Computed values

With HSE, we obtain for tetragonal Dy2CuGa (P4/mmm, No. 123) (-1.5% uniaxial strain along [001]) (remark: not the ground state) a volume of 22.0 Å³/atom.
With GGA-PBEsol, we obtain for tetragonal CaPr2Sc2O7 (I4/mmm, No. 139) a volume of 13.5 Å³/atom.
Calculations on orthorhombic SrNi2Ga5 (Immm, No. 71) with PET-OMat-S (machine-learned potential) yield a volume of 17.7 Å³/atom.
Calculations on tetragonal Sr3Ga2Cu2O5Se2 (I4/mmm, No. 139) with SevenNet-l3i5 (machine-learned potential) yield a volume of 15.5 Å³/atom.
With HSE06+D3(BJ), we obtain for monoclinic C6H6INO (P21, No. 4) a volume of 11.4 Å³/atom.
Calculations on monoclinic Sn4SbAs2 (C2, No. 5) with GGA-PBEsol yield a volume of 29.4 Å³/atom.
Calculations on rhombohedral Pb3MgSe4 (R-3m, No. 166) (-1.5% uniaxial strain along [1-100]) with GFN1-xTB (tight binding) yield a volume of 24.4 Å³/atom.
Calculations on tetragonal Ag3AuIn8 (P422, No. 89) with PET-MAD-S 1.6 (machine-learned potential) yield a volume of 22.5 Å³/atom.
Calculations on Pb2Mg2SSe3 (P4mm) with GGA-PBEsol yield a volume of 24.1 Å³/atom.
Calculations on monoclinic NbZr2Te3SSe2 (Cm, No. 8) with rVV10 yield a volume of 27.2 Å³/atom.
Calculations on rhombohedral Ti3NbC2N2 (R-3m, No. 166) (at 3 GPa) with SOGGA yield a volume of 9.7 Å³/atom.
With GGA-PBEsol, we obtain for rhombohedral Pb3Cd2Te5 (R-3m, No. 166) a volume of 30.6 Å³/atom.
With MS0, we obtain for orthorhombic CeFeGa2 (Cmcm, No. 63) (remark: doubtful: it relaxed to a cell whose proportions differ from the given one's by over 8%) a volume of 17.6 Å³/atom.
With SG4, we obtain for La5TlSe4 (I4/m) a volume of 28.4 Å³/atom.
With GGA-PBEsol, we obtain for tetragonal InGaAlTe4 (I-4, No. 82) a volume of 32.1 Å³/atom.
With PET-OMAD-S (machine-learned potential), we obtain for orthorhombic Ag5Al4 (Immm, No. 71) a volume of 16.1 Å³/atom.
Calculations on tetragonal LaPdSb2 (P4/nmm, No. 129) with r²SCAN yield a volume of 26.0 Å³/atom.
With SevenNet-l3i5 (machine-learned potential), we obtain for monoclinic TiV2NbO8 (P2/m, No. 10) (at 7.5 GPa) a volume of 10.7 Å³/atom.
With TM, we obtain for TiMo5 (P-3m1) a volume of 15.5 Å³/atom.
Calculations on Cd2MnPN4 (Fmm2) with HISS yield a volume of 12.2 Å³/atom.
With r²SCAN, we obtain for BaAg2 (P6/mmm) a volume of 29.7 Å³/atom. In the lab, BaAg2 (Imma) shows a volume of 28.16 Å³/atom (diffraction).
Calculations on tetragonal Ru4AuGa5 (P4/mmm, No. 123) with PET-MAD-S 1.6 (machine-learned potential) yield a volume of 14.0 Å³/atom.
With GGA-PBEsol, we obtain for MnIrCoAl (P4/nmm) (+2.4% uniaxial strain along [001]) a volume of 12.6 Å³/atom.
Calculations on HP3-SiS2 (at 6 GPa) with rSCAN yield a volume of 19.1 Å³/atom. When SiS2 (I-42d) at ambient pressure is measured, the volume is 21.34 Å³/atom (diffraction).
Calculations on tetragonal Ca2CrO4 (I4/mmm, No. 139) with PET-OMat-S (machine-learned potential) yield a volume of 12.2 Å³/atom.
With HSE, we obtain for Rh4Ni3PtGe4 (P-43m) (at 12 GPa) a volume of 13.8 Å³/atom.
With SevenNet-l3i5+D3(BJ) (machine-learned potential), we obtain for Ga5Al3Te3Se5 (P3m1) (at 1 GPa) a volume of 26.3 Å³/atom.
Calculations on orthorhombic Ta2W3C2N3 (Amm2, No. 38) (-1.5% biaxial strain in the (010) plane) with PET-MAD-S 1.6 (machine-learned potential) yield a volume of 10.3 Å³/atom.
Calculations on MgTe (F-43m) (at 3 GPa) with HSE yield a volume of 31.4 Å³/atom. Experimentally, MgTe (P63mc) at ambient pressure has a volume of 32.42 Å³/atom (diffraction).
Calculations on triclinic C20H20S2 (P-1, No. 2) with rVV10 yield a volume of 9.3 Å³/atom. Measurements on it find a volume of 10.03 Å³/atom (300 K, diffraction).
Calculations on VSi2C3 (Cmc21) with GGA-PBEsol yield a volume of 10.7 Å³/atom.
With GGA-PBEsol, we obtain for orthorhombic Zr2BAs (Cmcm, No. 63) a volume of 16.3 Å³/atom.